Calculated properties

Si3ON3F (space group Pm) was studied in r2SCAN, where its magnetic moment equals 0.00 μ_B/atom.
tetragonal FeRh4Al3 (space group No. 139) was studied in r2SCAN, where its volume per atom equals 13.2 Å3/atom.
orthorhombic BeB2C2 (space group No. 59) (compare: mixture) was studied in LDA against the same mixture, where its ΔE_LDA vs. competing-phase mixture equals 34 meV atom⁻¹.
monoclinic bismuth manganese trioxide (BiMnO3) (space group No. 14) was studied in r²SCAN+U, where its crystal density equals 8.44 g/cm3 and its energy relative to competing phases equals 35 meV atom⁻¹. As measured, BiMnO3 (perovskite) has a density of 8.43 g/cm³ (from unit-cell volume).
Within PBE, cubic AcTe (space group No. 221) is found to have a calculated band gap of 0.00 eV.
Within r2SCAN, monoclinic GdVWO6 (space group No. 4) (element: Li) is found to have a largest strain induced by full lithium uptake of 2.7 %, an average Li insertion potential of 1.87 V and a specific capacity Q at full Li insertion of 54 mAh/g.
Within r²SCAN+rVV10, AgGaI4 (space group P21/c) is found to have a calculated band gap of 2.32 eV.
Within r2SCAN, cubic BaSrGdNbO6 (space group No. 216) is found to have a calculated band gap of 3.30 eV.
tetragonal spinel cadmium manganite (double counting: following, kelvin: 600) was studied in PBEsol+DMFT at 600 K, paramagnetic, where its DMFT spectral gap in the paramagnetic state equals 1.9 eV, its maximum persistent local magnetic moment along one axis in the paramagnetic state (DMFT) equals 3.9 Bohr magnetons and its maximum root-mean-square z component of the instantaneous local moment in DMFT equals 3.99 Bohr magnetons.
NaMoN2 (space group P63/mmc) was studied in r2SCAN, where its largest local moment equals 0.22 Bohr magnetons, its net magnetization equals 0.14 T, its magnitude of the spin polarization at the Fermi level equals 53 % and its magnetic energy difference ΔE = E_other − EFM (lowest-energy other order) equals 0.0 meV per magnetic atom.
Within r2SCAN, orthorhombic Mn4FePt5 (space group No. 47) is found to have a ΔHf of -0.66 eV/atom.
monoclinic LiBeN (space group No. 14) was studied in r²SCAN+rVV10, where its ΔHf equals -0.98 eV/atom.
Within r²SCAN+rVV10, alpha-BaZn2As2 (space group No. 62) is found to have a crystal density of 6.09 g/cm3, an energy relative to competing phases of -121 meV atom⁻¹ and an E_coh of 3.19 eV/atom.
Within PBEsol, rhombohedral Y3Al2C3N (space group No. 160) is found to have a crystal density of 4.95 g/cm3 and a N(EF) of 0.21 per eV per atom.
trigonal ReFe4Co (space group No. 143) was studied in r2SCAN, where its magnetic moment equals 0.00 μ_B/atom.
orthorhombic RbMnScSe3 (space group No. 63) was studied in r²SCAN+rVV10, where its ΔHf equals -1.57 eV/atom.
hexagonal TiNbFe3Al (space group No. 186) was studied in r2SCAN, where its volume per atom equals 13.6 Å3/atom.
Within r²SCAN+U, rhombohedral KTiF3 (space group No. 166) is found to have a magnetic moment of 0.00 μ_B/atom.
Within r2SCAN, rhombohedral SiTeS (space group No. 148) is found to have a volume per atom of 34.9 Å3/atom.
monoclinic AgCo3CrSe5 (space group No. 6) was studied in r2SCAN, where its volume per atom equals 21.4 Å3/atom.
tetragonal SrMg2Ge2 (space group No. 139) was studied in r2SCAN, where its crystal density equals 4.00 g/cm3, its energy relative to competing phases equals -9 meV atom⁻¹, its E_coh equals 3.12 eV/atom and its N(EF) equals 0.23 per eV per atom.
cubic Ar2NaSbF6 (space group No. 225) was studied in r2SCAN, where its shear elastic modulus equals 5.5 GPa and its E equals 15 GPa.
orthorhombic potassium chromite (KCrO2) (space group No. 63) was studied in r²SCAN+rVV10, where its crystal density equals 3.17 g/cm3 and its E_coh equals 4.44 eV/atom.
tetragonal cesium tribromocuprate(II) (CsCuBr3) (space group No. 140) was studied in r²SCAN+rVV10, where its volume per atom equals 29.5 Å3/atom. Measurements on CsCuBr3 (C2221) find a volume of 30.98 Å³/atom (diffraction).